Crystal & Symmetry & System & Functional & Remark & Result & measured \\
\hline
MgMn4O8 & R-3m, rhombohedral & neutral antisite magnesium on the manganese sublattice (site 2 of 2), 26-atom simulation cell & GGA-PBEsol & - & average displacement of first-nearest-neighbor atoms away from the defect site 0.060 Å; maximum displacement of a host atom from its unrelaxed position 0.069 Å & - \\
Si2N2O & Cmc21 & (010) surface, 11.1 Å film & HSE06@PBE & - & calculated energy band gap 4.6 eV & - \\
GaAlP2 & P-4m2 & Hg substituting for Ga, 1 in 8 & r²SCAN & - & a-axis lattice constant 3.880 Å; unit-cell edge length c 5.479 Å; average distance from the dopant site to its 4 nearest neighbors 2.516 Å; lattice volume change on a per-atom basis 1.239 % & - \\
NaLiY2S4 & C2/m, monoclinic & - & PET-OMat-S (machine-learned potential) & - & bulk modulus B0 46 GPa & - \\
rock salt lithium iodide(1 1 0) surface & - & 6.3-Å-thick slab & LDA & doubtful: it includes the strain energy of another functional's geometry & specific surface energy 0.3 J/m² & - \\
Ga2AlBAs4 & Pm, monoclinic & - & GGA-PBE & - & bulk modulus B0 74 GPa & - \\
CuPt-ordered InGaSb2(11-20) surface & R3m, rhombohedral & 4.5-Å-thick slab & r²SCAN & - & conduction band minimum below the vacuum level 3.8 eV & - \\
TiRuO3 & R3c, rhombohedral & - & revPBE & - & formation energy per atom -1.9 eV per atom & - \\
Cu2AsBr & P3m1, trigonal & - & RPBE & - & calculated energy band gap 0.0 eV & - \\
FeGaCl6 & R3, rhombohedral & - & rev-vdW-DF2 & doubtful: the run may have ended in a false, metastable or unconverged electronic or spin state & volume 21 Å³ per atom & - \\
NbMo5(1 0 0) surface & P2/m, monoclinic & 5.5-Å-thick slab & GGA-PBEsol & - & N(E) within ~0.2 eV of EF 1.195 states/eV per atom & - \\
M'-YTaO4 & P2/c & - & GGA-PBEsol & - & volume 12 Å³ per atom & volume = 12.25 Å³/atom (diffraction) \\
rock-salt SnTe & Fm-3m & - & PET-MAD-S 1.6 (machine-learned potential) & - & volume 33 Å³ per atom & volume = 31.11 Å³/atom (diffraction) \\
Bi2S3 & - & sheet & PBE0@PBE & - & ionization potential (IP) 7.2 eV & - \\
NbWMoC3 & P3m1, trigonal & nitrogen substituting for carbon (next to 3 Mo and 3 Nb), 1 out of 12 & GGA-PBE & - & a-axis lattice constant 2.953 Å; unit-cell edge length c 8.569 Å; average distance from the dopant site to its 6 nearest neighbors 2.229 Å; lattice volume change on a per-atom basis -0.464 % & - \\
ReRu & R-3m & (10-10) surface, 5.5 Å film & vdW-DF-C09 & - & workfunction 4.5 eV & - \\
GaAl5N6(10-10) surface & P31m, trigonal & 14.1-Å-thick slab & PBE+D3 & - & ionization potential (IP) 5.9 eV & - \\
HfSn3S8 & - & sheet & r²SCAN & - & calculated energy band gap 1.2 eV & - \\
Sc9Al2InN12 & C2/m, monoclinic & - & GGA-PBEsol & - & formation energy per atom -1.7 eV per atom & - \\
SnGeSi4 & P-1 & - & r²SCAN & - & directionally averaged hole effective mass (harmonic mean) 0.172 m0 & - \\
HfZrN2(11-20) surface & P-6m2, hexagonal & 6.3-Å-thick slab & revPBE & - & workfunction 3.1 eV & - \\
PbZnPF(1 0 0) surface & P4/nmm, tetragonal & 7.9-Å-thick slab & SevenNet-l3i5 (machine-learned potential) & - & specific surface energy 0.3 J/m² & - \\
Li2CdZnP2(11-20) surface & R3m, rhombohedral & 8.4-Å-thick slab & r²SCAN & doubtful: it includes the strain energy of another functional's geometry & specific surface energy 0.6 J/m² & - \\
wolfram & - & (111) film, around 7 angstroms thick, outermost tungsten swapped out for gold & LDA & - & N(E) within ~0.2 eV of EF 0.918 states/eV per atom & - \\
Sn2SiGeO8 & P1, triclinic & - & GGA-PBEsol & - & arithmetic mean of the Voigt and Reuss shear moduli 12.13 GPa; isotropic Young's modulus in the Voigt–Reuss–Hill (VRH) scheme 30.42 GPa; maximum phonon frequency at Γ (simulation cell) 1020 cm⁻¹; enthalpy of mixing ΔH_mix from the C2 end members SnSiO4 and SnGeO4 5.608 meV per atom; Poisson's ratio from the Hill-averaged bulk and shear moduli 0.254; isotropic aggregate VP 3.211 km s⁻¹ & - \\
HfSSe & P3m1, trigonal & sheet, thickness 1 layer & PET-MAD-S 1.6+D3(BJ) (machine-learned potential) & - & formation energy per atom -1.6 eV per atom & - \\
Fe3Co3PdPt2Ni3 & Pm, monoclinic & - & GGA-PBEsol & - & formation energy per atom 0.0 eV per atom & - \\
WSiC2 & P6_3mc, hexagonal & - & GGA-PBEsol & - & volume 12 Å³ per atom & - \\
In4Al2P3Sb3 & Cm, monoclinic & - & PET-MAD-S 1.6 (machine-learned potential) & - & bulk modulus B0 55 GPa & - \\
Li2AuGa & F-43m, cubic & germanium substituting for gallium, 1 out of 8 & MACE-MPA-0 (machine-learned potential) & - & substitutional energy 0.1 eV & - \\
In2GaP3 & I-4m2 & under -1% of biaxial strain in the (001) plane (on the ordered crystal's own axes) & PBE0@PBE & - & calculated maximum bandgap in the neighbourhood of the Fermi energy 2.246 eV; calculated gap between the highest occupied and lowest unoccupied levels 2.246 eV & - \\
bunsenite (nickel monoxide) & - & copper substituting for nickel, 12.5% Cu substitution & GGA-PBE & not the ground state; doubtful & N(E) within ~0.4 eV of EF 0.541 states/eV per atom; spin polarization P close to the Fermi level 4.58 %; largest atomic spin magnetic moment 1.481 μ_B & - \\